Simulation summary

Task: estimate the rVV10 result for chalcopyrite CuGaS2 in I-42d.
Answer: calculated band gap 0.45 eV
When CuGaS2 (I-42d) is measured, the band gap is 2.43 eV (chalcopyrite).

Task: estimate the r2SCAN+D3 result for spinel CdCr2O4 in Fd-3m.
Answer: spin moment of Cr 2.43 μB